Calculated properties

* CuLa₃S₇Si [P6₃], substitutional selenium impurity at the sulfur site (site 3 of 3), 1 in 28: HSE06 hybrid DFT substitution energy 0.4 eV
* Co8Sn [I4/mmm]: MACE-MPA-0 (machine-learned potential) bulk modulus 168 GPa
* Ba₂HPPd (010) [P2₁/m], 4.4 Å film: EV93 ionization energy 2.4 eV
* PtTe [R-3m], Al substituting for Pt, 1 in 14: r²SCAN+D3(BJ) substitution energy 0.4 eV
* AgPtY (010) [Cmcm], 14.3 Å film: rev-vdW-DF2 density of states within about 0.2 eV of the Fermi level 0.468 states/eV per atom
* WC-type HfS, substitutional phosphorus impurity at the sulfur site, 1 in 18: DFT (PBEsol) substitution energy 0.6 eV
* NbWMoSe6 [Cm]: r²SCAN+D3(BJ) volume 21 Å³ per atom
* Ca₃N [P6₃/mcm], neutral nitrogen monovacancy, 24-atom cell, Ca-rich: PET-MAD-S 1.6 (machine-learned potential) formation energy 0.0 eV
* Zr4SiC2 [Cmcm]: DFT (PBEsol) theoretical band gap 0.0 eV
* TiZn (101) [P4/mmm], 4.5 Å film: r2SCAN meta-GGA work function 4.3 eV
* Ba₂Si (010) [Pnma], 7.9 Å film: WC (remark: doubtful: it includes the strain energy of another functional's geometry) surface energy 0.7 J/m²
* AlMgZr (101̄0) [P6̄2m], 13.6 Å film: WC (remark: doubtful: it includes the strain energy of another functional's geometry) surface energy 1.7 J/m²
* CZnZr₂ [Cmcm]: r2SCAN meta-GGA volume 16 Å³ per atom
* Pt2Pd5 [C2/m], (001) surface, 18.2 Å film: DFT (PBEsol) surface energy 2.0 J/m²
* La₆Ru₂Zn (010) [C2/m], 10.5 Å film: BEEF-vdW density of states within about 0.2 eV of the Fermi level 1.091 states/eV per atom
* Ir₂NiO₆ (001) [P4₂/mnm], 9.2 Å film: DFT-LDA (remark: doubtful) work function 5.3 eV
* AsGa₈P₇ [Fmm2], substitutional antimony impurity at the phosphorus site (site 3 of 3), 1 in 14: r2SCAN meta-GGA substitution energy 1.1 eV
* TiNbPdZn [P4mm], (110) surface, 4.0 Å film: r2SCAN meta-GGA surface energy 1.8 J/m²
* HfPt₂Se₈Ti [C2]: rVV10 (remark: doubtful: the gap is so narrow that the bands may be inverted) electron effective mass 0.40 electron masses
* PtTa₈ [I4/mmm], neutral tantalum monovacancy (14-fold site), 27-atom cell, Ta-rich: r2SCAN meta-GGA formation energy 3.2 eV
* Au₆BaGe [R3̄m]: HSE06 hybrid DFT (remark: doubtful: it includes the strain energy of another functional's geometry) formation energy -0.3 eV per atom
* Sc8P3S4 [C2/m], neutral Sc vacancy (next to 3 P and 3 S), 30-atom cell: HSE06 hybrid DFT density of states within about 0.4 eV of the Fermi level 0.310 states/eV per atom
* wolframite-type MoNiO₄ [P2/c], substitutional calcium impurity at the molybdenum site, 25% Ca: LAK (remark: not the ground state) theoretical widest gap near the Fermi level 0.385 eV, theoretical gap between filled and empty levels 0.385 eV; vs experimental value: undoped MoNiO4 (P2/c): band gap = 1.7 eV (polycrystal, 295 K, optical reflectance edge)
* BeTe₂Zn (010) [Pmc2₁], 21.4 Å film: mTASK ionization energy 5.2 eV
* Sc5Ir4Ga [P4/mmm], (110) surface, 6.8 Å film: DFT-LDA work function 3.9 eV
* K3HWOS4 [Pmn21], P substituting for S (site 2 of 3), 1 in 16: DFT (PBEsol) (remark: doubtful: two programs disagree under PBEsol) largest spin moment on one atom 0.118 μB
* RaCdSbF [P4/nmm], neutral Sb vacancy, 32-atom cell: r2SCAN meta-GGA mean outward shift of the defect site's first shell of neighbours -0.279 Å, largest shift of a host atom 0.279 Å
* Al₃As₅Ga₄P₂ [Cm]: DD-r²SCANH theoretical widest gap near the Fermi level 2.301 eV, theoretical gap between filled and empty levels 2.301 eV
* MoTa₃W₂ [Pm], neutral tantalum monovacancy (next to 4 Mo, 4 Ta and 6 W), 36-atom cell: r2SCAN meta-GGA density of states within about 0.4 eV of the Fermi level 0.733 states/eV per atom
* HfO₆Sr₂Zr [P4/m]: r2SCAN meta-GGA longitudinal speed of sound in a polycrystal 6.803 km/s, transverse speed of sound in a polycrystal 3.981 km/s, elastic Debye temperature 547.7 K
* Al₃Ge₂La [P6₃/mmc], substitutional zinc impurity at the aluminum site (7-fold site), 1 in 18: PET-OMat-S (machine-learned potential) substitution energy 0.0 eV
* MnP-type NiSi (001) [Pnma], 13.8 Å film: vdW-DF2 work function 5.0 eV; vs experimental value: NiSi (Pnma): work function = 4.82 eV